compound, symmetry, functional, V/N [Å^3/atom], experiment
Ni2Si (dinickel silicide), Pnma, DFT-PBEsol, 10.6, volume = 10.87 Å³/atom (diffraction)
Heusler Pd2TiSn, Fm-3m, RPBE, 17.3, -